Simulation summary

| formula | observed | method | average volume per atom [Å3/atom] |
|---|---|---|---|
| tetragonal CaO4W | volume = 13.03 Å³/atom (diffraction) | r²SCAN | 13.0 |